Computed values

compound; space group; system; method; remark; result; expt.
TaNbAsP; Imm2; -; PET-OMAD-S (machine-learned potential); without LO-TO splitting; top zone-centre optical mode 373 cm-1; -
rhombohedral Y2Ru3Ni; R-3m; neutral nickel monovacancy (V(Ni)), 24-atom cell, from the pure elements; PET-OMat-S (machine-learned potential); -; defect formation energy 1.96 eV; -
rhombohedral ZnCdTi2O6; R3; -; PBEsol; -; enthalpy of formation -2.42 eV atom⁻¹; -
orthorhombic Al2ZrO5; Cmcm; -; mBJ; -; electron band mass 4.28 m₀; -
alpha-strontium disilicide; -; neutral interstitial hydrogen atom (H(i)), 24-atom cell, Si-rich; PET-MAD-S 1.6 (machine-learned potential); -; defect formation energy 0.34 eV; -
germanium(II) selenide (GeSe); -; neutral selenium monovacancy (V(Se)) in a sheet, 36-atom cell, Se-rich; PBE; -; defect formation energy 2.12 eV; -
Lu2In3N5; Immm; (001) surface, 8.3 Å film; PET-OMat-S+D3(BJ) (machine-learned potential); -; surface energy per unit area 2.27 J m⁻²; -
cristobalite-type boron arsenate; -; -; r2SCAN; -; computed direct gap E_g,dir 6.004 eV; -
rhombohedral PdAu; R-3m; neutral palladium monovacancy (V(Pd)), 32-atom cell, Au-rich; r2SCAN; -; defect formation energy 1.05 eV; -
titanium(IV) oxide-II; Pbcn; -; PBE; -; mean atomic volume 10.5 Å^3/atom; TiO2 (P42/mnm): volume = 10.41 Å³/atom (diffraction)
rhombohedral ordered Sc0.5In0.5N; R-3m; -; r2SCAN+D3(BJ); -; mean atomic volume 11.9 Å^3/atom; -
titanium monosilicide (TiSi); -; thin (010)-oriented layer, about 8 Å thick; PBE; -; "lattice parameter along the a axis 3.655 Å; unit-cell edge length b 3.810 Å; average nearest-neighbor distance 2.641 Å; thickness d from the bottommost to the topmost atom 6.266 Å"; -
monoclinic lutetium orthotantalate (LuTaO4); P2/c; -; PBE; -; average distance from Lu to its 8 nearest neighbors 2.443 Å; -
(11-20)-oriented wurtzite aluminium antimonide surface; -; 10.9 Å film; HSE06@PBE; -; computed direct gap E_g,dir 1.881 eV; bulk AlSb (F-43m): smallest direct gap = 2.22 eV
(001)-oriented orthorhombic HfPdSi surface; Pnma; 15.2 Å film; PBE; -; E_vac − E_F 3.82 eV; -
MnP-type PtGe; Pnma; Sn substituting for Ge, 1 in 16; rev-vdW-DF2; -; near-Fermi-level density of states (DOS, window half-width ≈ 0.4 eV) 0.272 states/eV per atom; -
GeBiInTe4; R3m; -; HSE06; -; computed energy band gap 0.47 eV; -
HfZrO3Te; Pmm2; sheet, 1 layer; LDA; doubtful; IP 5.23 eV; -
Mo3WPt6Au6; I4mm; -; r2SCAN; -; total magnetic moment per atom 0.66 μ_B/atom; -
CSi3; P3m1; (11-20) surface, 8.5 Å film; PBEsol; -; near-Fermi-level density of states (DOS, window half-width ≈ 0.2 eV) 0.190 states/eV per atom; -
YAlO3; Pnma; (100) surface, 10.7 Å film; PW91; -; IP 6.28 eV; -
In2GaAlAs4; Pmm2; -; PET-OMat-S (machine-learned potential); -; bulk modulus K 54 GPa; -
theta-aluminum(III) oxide; -; -; HSE06@PBE; -; computed direct gap E_g,dir 6.793 eV; Al2O3 (α, R-3c): band gap = 8.7 eV (single crystal)
BiSbTe3; P2/m; sheet, 1 layer; HSE06@PBE; -; computed direct gap E_g,dir 1.401 eV; -